Simulation summary

SnAlMn (I4mm, tetragonal) by HISS → calculated smallest direct gap 2.154 eV, hole mass (harmonic mean over directions) 0.925 m_e, shear modulus (Hill average) 102.2 GPa, Young's modulus (Hill average) 249.2 GPa, elastic constant C11 260.6 GPa, elastic constant C12 80.27 GPa
RbBTiO4 (F-43m, cubic) by PBEsol → shear modulus (Hill average) 47.48 GPa, Young's modulus (Hill average) 126.5 GPa, Poisson's ratio (Hill average) 0.332, longitudinal speed of sound in a polycrystal 7.667 km/s, transverse speed of sound in a polycrystal 3.845 km/s
Zn2Ag (P-3m1, trigonal) by AM05 → density of states within about 0.2 eV of the Fermi level 0.238 states/eV per atom, mean Fermi velocity 12.40 10⁵ m/s, elastic constant C12 91.09 GPa, elastic constant C13 71.10 GPa
GaAl2Cr6C3 (C2/m, monoclinic) by r²SCAN (remark: doubtful) → energy of formation -0.06 eV per atom
Ta2Se (P4/nmm), +3% biaxial strain in the (001) plane, other dimensions held by HSE06+D3(BJ) → calculated band gap 0.00 eV [expt.: unstrained Ta2Se (P4/nmm): band gap = 0 eV (a metal, no gap)]
MgK2ZnF6 (Fm-3m) by HSE06 (remark: doubtful) → hole mass (harmonic mean over directions) 4.418 m_e
Ti4GePN2 (P-6m2, hexagonal), keeping the V4GePN2 lattice by PBEsol+DMFT → calculated band gap 0.00 eV
Al4AuCu3 (P4/mmm, tetragonal) by PET-OMat-S (machine-learned potential) (remark: doubtful: it relaxed to a cell whose proportions differ from the given one's by over 8%) → volume 14.1 Å³ per atom
Al2AgLiTeSe3 (Cm, monoclinic) by PBEsol → shear modulus (Hill average) 16.97 GPa, Young's modulus (Hill average) 45.37 GPa, highest zone-centre vibration of the computed cell 394.5 cm⁻¹, energy of mixing from LiAgAl2Se4 and LiAgAl2Te4 in the I-42m structure 7.615 meV/atom, Poisson's ratio (Hill average) 0.337, longitudinal speed of sound in a polycrystal 3.922 km/s
Sc2Mn3Ir (R-3m) by SevenNet-l3i5 (machine-learned potential) → volume 15.0 Å³ per atom
PtMgLiAs (F-43m, cubic) by TM → volume 15.0 Å³ per atom
SrK2GeCl6 (R3, rhombohedral) by DD-r²SCANH → calculated smallest direct gap 6.513 eV
Ga6BAs7 (R3m) by HSE06 → energy of formation -0.31 eV per atom
Ag4KCsRb2Te4 (C2/m, monoclinic) by r²SCAN → calculated smallest direct gap 0.905 eV
ZrSi (Pm-3m) by HSE06 → calculated band gap 0.00 eV [expt.: ZrSi (phase not stated): band gap = 0 eV (metallic, no gap)]
gallium orthovanadate (Cmcm, orthorhombic) by r²SCAN → hole mass (harmonic mean over directions) 1.792 m_e
L1₂-ordered AgPt3, -0.8% [001] uniaxial strain by PBEsol (remark: doubtful) → density of states within about 0.2 eV of the Fermi level 0.912 states/eV per atom
lanthanum tungsten nitride (Cmcm, orthorhombic) by r²SCAN → static permittivity 20.9
dilithium peroxide (P-62m, hexagonal) by LDA → calculated smallest direct gap 3.066 eV [expt.: LiO (P63/mmc): optical gap = 3.0 eV (powder, 295 K, UV/Vis diffuse reflectance)]
orthorhombic lanthanum yttriate (Pnma, orthorhombic), (001) in-plane biaxial strain of +2.4% by PBEsol → volume 15.3 Å³ per atom
rhombohedral perovskite CuLaO3, (10-10) in-plane biaxial strain of -1% by r²SCAN → lowest optical phonon at the zone centre (negative if imaginary) 65.86 cm⁻¹
TiGa (Pnma) by HSE06 → energy of formation -0.47 eV per atom
Cu2BaS2 (I4_1/amd, tetragonal) by PBEsol → mean electronic relative permittivity 6.227, long-wavelength refractive index (mean over directions) 2.495, lowest optical phonon at the zone centre (negative if imaginary) 21.81 cm⁻¹
GaAgGeO4 (I-4, tetragonal) by LDA → calculated band gap 1.00 eV